Task: estimate the r²SCAN result for Sr3VMn2O9 (space group R-3m).
Answer: magnetization M 0.47 μB/atom

Task: estimate the GGA-PBE result for CoFe (space group R-3m).
Answer: density of states within about 0.2 eV of the Fermi energy 1.340 states/eV per atom, Fermi-surface average of v_F 2.698 10⁵ m/s, spin polarization near the Fermi level -15.13 % and maximum spin magnetic moment on a single atom 2.254 μB
Measurements on Fe0.5Co0.5 (alloy) find an ordered moment of 2.9 μB (for Fe, neutron diffraction).

Q: What does rev-vdW-DF2 give for Sn4C3Ge (space group P3m1) (+2% uniaxial strain along [1-100])?
A: The average transverse strain is -0.601 %.

Task: estimate the rigid-ion Morse (force field) result for Mg4SnSiO8 (space group C2/m) (remark: without LO-TO splitting).
Answer: ω_max(Γ) 824 cm-1

Task: estimate the PW91 result for Fe2PtCo (space group Pmm2).
Answer: density of states within about 0.4 eV of the Fermi energy 1.027 states/eV per atom, spin polarization near the Fermi level -35.30 % and maximum spin magnetic moment on a single atom 2.720 μB

Task: estimate the GGA-PBEsol result for WSiC2 (space group P3m1).
Answer: average volume per atom 11.4 Å3/atom

Q: What does GGA-PBE give for CrVO4 (space group Cmmm)?
A: The average volume per atom is 9.8 Å3/atom.
In the lab, CrVO4 (Cmcm) shows a volume of 11.38 Å³/atom (diffraction).

Q: What does DFT-LDA give for a 2D sheet of CdPb3O4 (strained +1.6% along both in-plane axes)?
A: The calculated lowest direct band-gap energy E_dir is 1.715 eV.

Task: estimate the r2SCAN+D3(BJ) result for ZrPtSe4 (space group P2/m) (pressurized to 2 GPa).
Answer: d_max from Se to its first coordination shell 2.675 Å and volume change -5.020 %

Q: What does PBE+D2 give for rock-salt AlN (ε_biax = +0.8% in the (111) plane)?
A: The average volume per atom is 8.4 Å3/atom.
Experimentally, unstrained AlN (P63mc) has a volume of 10.43 Å³/atom (diffraction).

Task: estimate the GGA-PBE result for In6SbAs2P3 (space group P31m) (+2% biaxial strain in the (0001) plane, other dimensions held) (remark: without LO-TO splitting).
Answer: ω_max(Γ) 278 cm-1

Q: What does SevenNet-0+D3(BJ) (machine-learned potential) give for Na3AlGeSe (space group Ima2)?
A: The G_VRH is 8.56 GPa, the Hill-averaged Young's modulus is 22.73 GPa, the Poisson's ratio (Voigt–Reuss–Hill average) is 0.327, the longitudinal acoustic velocity (polycrystalline average) is 3.431 km s⁻¹, the S-wave velocity of the polycrystalline material is 1.740 km s⁻¹ and the Debye temperature Θ_D from the average sound velocity is 200.7 K.

Task: estimate the GW (G0W0@PBE) result for InAlO3 (space group P63/mmc).
Answer: calculated VBM–CBM gap 4.08 eV

Task: estimate the GGA-PBE result for TmNi8P5 (space group Pmmn).
Answer: lattice parameter along the a axis 3.574 Å, b-axis length 10.46 Å and lattice parameter c 9.293 Å

Task: estimate the GGA-PBE result for Li2CoTiO4 (space group P2/m).
Answer: maximum spin magnetic moment on a single atom 0.938 μB

Q: What does GGA-PBEsol give for CrNbO4 (space group I-4m2) (+1% biaxial strain parallel to (110), zero out-of-plane strain)?
A: The density of states within about 0.2 eV of the Fermi energy is 0.144 states/eV per atom, the spin polarization near the Fermi level is 72.10 %, the E_strain is 2.432 meV per atom and the mean in-plane stress σ_∥ (positive = tensile) is 3.592 GPa.

Task: estimate the GGA-PBE result for MoTiC2 (space group R-3m).
Answer: average volume per atom 10.2 Å3/atom

Task: estimate the r2SCAN+rVV10 result for wurtzite InSb (space group P63mc) (-1.5% biaxial strain in the (0001) plane).
Answer: lowest ω_opt(Γ) (< 0 if imaginary) 32.64 cm-1

Q: What does SCAN give for MoAs (space group I41md)?
A: The density of states within about 0.2 eV of the Fermi energy is 0.620 states/eV per atom and the Fermi-surface average of v_F is 3.794 10⁵ m/s.

Q: What does vdW-DF-cx give for In2PSb (space group R3m) (-0.75% uniaxial strain along [0001])?
A: The density of states within about 0.2 eV of the Fermi energy is 0.048 states/eV per atom, the E_strain is 0.406 meV per atom and the uniaxial tensile stress (negative in compression) is -0.577 GPa.

Task: estimate the Stillinger-Weber (force field) result for Hg5Se2Te3 (space group I-4m2).
Answer: average volume per atom 31.4 Å3/atom

Q: What does TPSS give for AuZn2Ga2 (space group Ccc2) (remark: doubtful: the k-mesh, or the interpolation on it, may be too coarse)?
A: The density of states within about 0.2 eV of the Fermi energy is 0.306 states/eV per atom.

Q: What does GGA-PBE give for 2H-CuInO2 (space group P63/mmc) (ε_biax = +0.8% in the (11-20) plane)?
A: The average volume per atom is 14.4 Å3/atom.
When unstrained CuInO2 (R-3m) is measured, the volume is 13.60 Å³/atom (diffraction).

Q: What does MACE-MPA-0 (machine-learned potential) give for hcp Y (space group P63/mmc) (remark: without LO-TO splitting)?
A: The ω_max(Γ) is 105 cm-1.